Computed values

formula	space group	case	theory	remark	result	expt.
indium aluminum molybdenum oxide (InAlMo2O8)	P-3m1, no. 164	-	r2SCAN	without LO-TO splitting	highest optical phonon frequency at Γ 1010 1/cm	-
aluminum nitride (AlN)	-	-0.75% (11-20) biaxial strain	LDA	-	strain energy per atom 1.706 meV/atom; average in-plane stress (tensile positive) -3.081 GPa	-
molybdenum platinum oxide (MoPtO4)	I41md, no. 109	-	HSE06	doubtful	calculated smallest direct gap 0.986 eV	-
strontium ruthenium oxide (SrRu2O6)	P-31m, no. 162	-3% (0001) biaxial strain	LDA	-	strain energy per atom 18.39 meV/atom; average in-plane stress (tensile positive) -7.152 GPa	-
CsY2TlTe4	P-6m2	-	SCAN	-	calculated smallest direct gap 2.224 eV	-
iron germanide (Fe9Ge)	C2/m, no. 12	pressure: 5 GPa	HISS	-	electronic density of states near the Fermi level (within about 0.2 eV) 0.343 states/eV per atom; spin polarization P close to the Fermi level -43.51 %; largest local magnetic moment (spin contribution) 2.964 Bohr magnetons	-
ZrAg2	I4/mmm	on the lattice of YAg2	PET-OMAD-S (machine-learned potential)	-	lowest zone-centre optic mode frequency (negative when imaginary) 105.8 1/cm	-
tantalum silicide (Ta2Si)	P-3m1, no. 164	-3% (10-10) biaxial strain, out-of-plane dimension fixed	r2SCAN	-	mean NN distance 2.479 Å; minimum first-shell coordination distance d_min of Ta 2.479 Å; longest center-to-vertex distance in the Ta coordination polyhedron 2.840 Å	-
intermetallic BaPdAgZn	R3m, no. 160	-	PBEsol	-	lowest zone-centre optic mode frequency (negative when imaginary) 56.57 1/cm; phonon-limited in-plane resistivity ρab at 300 K 13.14 μΩ-cm; phonon-limited resistivity along the c axis at 300 K 42.20 μΩ-cm; electron-phonon interaction constant lambda 0.282; electron mean free path at 300 K 10.36 nm	-
MgSbSe2I	C2/m	-	PBEsol+D3(BJ)	doubtful: it includes the strain energy of another functional's geometry	E_f -0.8 eV per atom	-
Cs2KRbCa4Sb4	I4mm, no. 107	uniaxial [100] strain of -1.5%	LDA	-	calculated smallest direct gap 1.434 eV	-
wurtzite CdS	-	uniaxial [1-100] strain of -1.5%	optB86b-vdW	-	volume per atom 25 A^3/atom	unstrained CdS (P63mc): volume = 25.12 Å³/atom (diffraction)
Hf4Al2SiGe3	Cm	-	SOGGA	-	E_f -0.6 eV per atom	-
intermetallic SrCuAl3	Fmm2, no. 42	-	r2SCAN	-	volume per atom 20 A^3/atom	-
hafnium molybdenum tin sulfide (HfMoSn2S8)	C2/m, no. 12	-	PBEsol	-	Debye temperature (elastic) 258.1 K	-
CdCN2	R-3m	-1% biaxial strain in the (0001) plane	r2SCAN	-	lowest zone-centre optic mode frequency (negative when imaginary) 199.3 1/cm; relative permittivity εr (electronic contribution, averaged over directions) 4.158; long-wavelength index of refraction (isotropic average) 2.039; birefringence Δn (ne − no) 0.656	-
cobalt silicide (Co5Si)	Cmmm, no. 65	-	PET-OMat-S (machine-learned potential)	-	modulus of rigidity (Hill average) 88.60 GPa; VRH-averaged elastic modulus E 227.0 GPa; νH 0.281; isotropic aggregate VP 5.904 km s⁻¹; transverse wave speed cT in a polycrystalline solid 3.257 km s⁻¹; Debye temperature (elastic) 490.4 K	-
intermetallic TaMo5	P2/m, no. 10	-	r2SCAN	-	calculated E_gap 0.0 eV	-
iridium antimonide (IrSb)	P63/mmc, no. 194	+3.6% axial strain along [1-100] at fixed cross-section	r2SCAN	without LO-TO splitting	highest optical phonon frequency at Γ 172 1/cm	-
MgZrAg	P63/mmc	-	TM	-	E_f 0.0 eV per atom	-
gallium nitride (GaN)	-	-	r2SCAN	-	lowest zone-centre optic mode frequency (negative when imaginary) 142.6 1/cm; orientation-averaged phonon thermal conductivity at 300 K 232.8 W/m-K; lattice thermal conductivity κ⊥ (normal to c) at 300 K 235.2 W/m-K; lattice thermal conductivity κL along c at 300 K 228.0 W/m-K; κl,avg (300 K, no isotope scattering) 318.2 W/m-K	thermal conductivity = 2.2 W/(cm K) (wurtzite, 300 K), thermal conductivity = 2 W/(cm K) (single crystal, 1e+18 carriers per cm³, in the basal plane, 298 K, n-type, laser flash), thermal conductivity = 2 W/(cm K) (single crystal, 1e+18 carriers per cm³, along c, 298 K, n-type, laser flash)
magnesium zinc cadmium sulfide (Mg2Zn2CdS5)	Cm, no. 8	-	PET-OMAD-S+D3(BJ) (machine-learned potential)	-	modulus of rigidity (Hill average) 21.38 GPa; VRH-averaged elastic modulus E 58.06 GPa; maximum zone-centre phonon frequency ω_max of the modelled cell 377.7 1/cm; enthalpy of mixing ΔH_mix from the Imm2 end members Mg2Zn3S5 and Mg2Cd3S5 2.994 meV/atom; νH 0.358; isotropic aggregate VP 5.189 km s⁻¹	-
intermetallic ZrV3	Fm-3m, no. 225	-	PBEsol	-	lowest zone-centre optic mode frequency (negative when imaginary) 120.9 1/cm	-
intermetallic YScAg4	C2/m, no. 12	+1.5% (010) biaxial strain	PBEsol	-	electronic density of states near the Fermi level (within about 0.2 eV) 0.415 states/eV per atom; strain energy per atom 2.954 meV/atom; average in-plane stress (tensile positive) 1.651 GPa	-